* Ti2TaNbN4 (titanium tantalum niobium nitride) in P2/m, no. 10, at 4 GPa: vdW-DF-cx volume per atom 9.9 A^3/atom
* SrSnTi2O6 in P4mm: PBEsol calculated density 5.464 g/cm3, average nearest-neighbor distance ⟨dNN⟩ 2.013 Å, lattice constant a 3.873 Å, lattice constant c 8.064 Å, average nearest-neighbor distance at the 12-coordinate Sn site 2.799 Å
* MgZn2O3 (magnesium zinc oxide) in P3m1, no. 156, +1.5% biaxial strain in the (0001) plane: r²SCAN volume per atom 12.0 A^3/atom
* Cs2IBr in Fm-3m, no. 225, -1.6% biaxial strain in the (001) plane: PBEsol0 computed band gap 5.86 eV
* intermetallic CoCu3Al3 in Imm2, no. 44, +2.25% biaxial strain in the (100) plane: PBEsol (remark: doubtful) mean in-plane stress σ∥ (positive = tensile) 5.158 GPa
* MoSeTe in R3m, no. 160: PET-OMat-S+D3(BJ) (machine-learned potential) lowest zone-center optical phonon frequency (negative if imaginary) 139.4 cm^-1
* Gd2CuS4 (gadolinium copper sulfide) in I4/mmm, no. 139: PBEsol volume per atom 19.7 A^3/atom
* intermetallic Co3Pd in Imm2, no. 44, spins alternating (100) planes: LDA computed band gap 0.00 eV
* lanthanum scandate in P3m1, no. 156: PBE volume per atom 14.1 A^3/atom [measured: LaScO3 (Pnma): volume = 13.31 Å³/atom (diffraction)]
* AuAlTe2 (gold aluminum telluride) in P-3m1, no. 164: PET-OMat-S (machine-learned potential) formation enthalpy -0.11 eV per atom
* HfZrN2 (hafnium zirconium nitride) in P-6m2, no. 187: optB86b-vdW density of states within about 0.2 eV of the Fermi energy 0.267 states/eV per atom
* intermetallic Cu2NiPb in Fm-3m, no. 225: optB88-vdW density of states within about 0.2 eV of the Fermi energy 0.471 states/eV per atom, ⟨vF⟩ 6.354 10⁵ m/s
* Ge4SSe7 in C2: HSE06@PBE computed band gap 2.59 eV
* cubic perovskite BTO, +1.8% shear strain between [110] and [001]: mBJ directionally averaged hole effective mass (harmonic mean) 1.327 m₀
* CaAl2ZrO6 (calcium aluminum zirconium oxide) in P4/mmm, no. 123: r²SCAN calculated density 4.804 g/cm3, average nearest-neighbor distance ⟨dNN⟩ 1.967 Å, lattice constant a 3.642 Å, lattice constant c 7.331 Å, average nearest-neighbor distance at the 12-coordinate Ca site 2.679 Å
* intermetallic FePt4Ni3 in P4mm, no. 99: PET-OMat-S (machine-learned potential) lowest zone-center optical phonon frequency (negative if imaginary) 85.49 cm^-1